Crystal, Symmetry, Functional, Electronic permittivity, Ionic permittivity, Refractive index, Birefringence, Reflectance below the gap, Electronic polarisability [Å³ per formula unit], expt.
paramontroseite VO2, Pnma, r2SCAN+U and HSE06, 5.82, 37.0, 2.41, 0.534, 0.171, 4.74, "VO2 (P21/c): electronic permittivity 12 (295 K, infrared micro-transmission), refractive index 2.76 (at 3400 nm)"